Simulation summary

SrAg₆F₈ (R3̄), +1.5% uniaxial strain along [1-100] / LDA / calculated band gap: 0.6 eV
Mg5S2Te3 (I-4m2), +3.6% shear strain between [110] and [001] / OFR2 / calculated band gap: 2.6 eV
Co₂Ni₂Ga₃Hg (Fmmm) / PBEsol+DMFT / calculated band gap: 0.0 eV
TiNb₂TaC₃ (R3m) / HSE06 / calculated band gap: 0.0 eV
Mn₂CoSn (F4̄3m), -2.4% uniaxial strain along [111] / HSE03 / calculated band gap: 0.0 eV
H2InI2Br3 (P1) / PBEsol+D3(BJ) / calculated band gap: 1.9 eV
Ba₂NbS₂Se₂ (I4/mmm) / LDA / calculated band gap: 0.0 eV
Cu₂HgZrSe₂Te₂ (Fmm2), +2% biaxial strain in the (100) plane / LDA / calculated band gap: 0.4 eV
SrNi₃ZnAl (P2/m) / BLYP / calculated band gap: 0.0 eV
Cd₂Sn₂P₃Sb (C2), +4.5% biaxial strain in the (010) plane / HSE06 / calculated band gap: 0.4 eV
TiCu3 (Pmmn), -3% uniaxial strain along [010] / r²SCAN+D3(BJ)-ATM / calculated band gap: 0.0 eV
Au₂ZnSiSe₄ (I4̄) / LC-ωPBE / calculated band gap: 5.6 eV
Ba₂SrMg₂Sb₄ (C2/m), on the lattice of Ba2SrMg2As4 / PBEsol+D3(BJ) / calculated band gap: 0.0 eV
HfCoZn (Cmcm), -0.75% uniaxial strain along [100] / HSE12s+SOC / calculated band gap: 0.0 eV
Sc₆In₄AlGa (I4/mmm) / HSE06 / calculated band gap: 0.0 eV
Al3PAs2 (P3m1), -1% uniaxial strain along [1-100] / DSH / calculated band gap: 2.1 eV
MgZn₂SSe₂ (Immm) / HSE06 / calculated band gap: 0.9 eV
PdAu₂Sn₄ (R3̄m), +3% uniaxial strain along [0001] / HSE06 / calculated band gap: 0.0 eV
ZrMo₄ (R3̄m) / PBEsol+SOC / calculated band gap: 0.0 eV
TaW2Ru2 (I4/mmm) / PBEsol+SOC / calculated band gap: 0.0 eV
CsKCd₂As₂ (P3̄m1) / TASK / calculated band gap: 0.8 eV
Cu₅Ag (F4̄3m) / HSE06 / calculated band gap: 0.0 eV
chalcopyrite ZnSnN₂ / HSE06 / calculated band gap: 1.2 eV
Mg2ScSn (P4/mmm), at 4 GPa / WC / calculated band gap: 0.0 eV
spinel Sc₂MgSe₄ (Fd3̄m) / PBEsol / calculated band gap: 1.0 eV [experiment: band gap = 2.3 eV (powder, optical absorption)]
Hf₃N₄ (C2/m) / rSCAN / calculated band gap: 1.3 eV [experiment: Hf3N4 (I-43d): band gap = 2.05 eV (soft X-ray absorption and emission spectroscopy)]
KSbS₂ (C2/c), -0.75% uniaxial strain along [010] / LDA / calculated band gap: 1.4 eV [experiment: unstrained KSbS2 (C2/c): band gap = 1.67 eV (polycrystal, 300 K, database entry flagged as not calculated)]
Sc3Cu4Si2 (P-62m) / r²SCAN+SOC / calculated band gap: 0.0 eV
La₄SnP (P4/mmm) / HSE06 / calculated band gap: 0.0 eV
In₂TaNbO₈ (P2), +1.5% biaxial strain in the (010) plane, other dimensions held / N12-SX / calculated band gap: 4.9 eV
HgHfF6 (R-3) / HSE06 / calculated band gap: 5.8 eV
BaSr₂ZnSi₂O₈ (P3̄m1), -1.5% biaxial strain in the (11-20) plane / HSE06 / calculated band gap: 6.5 eV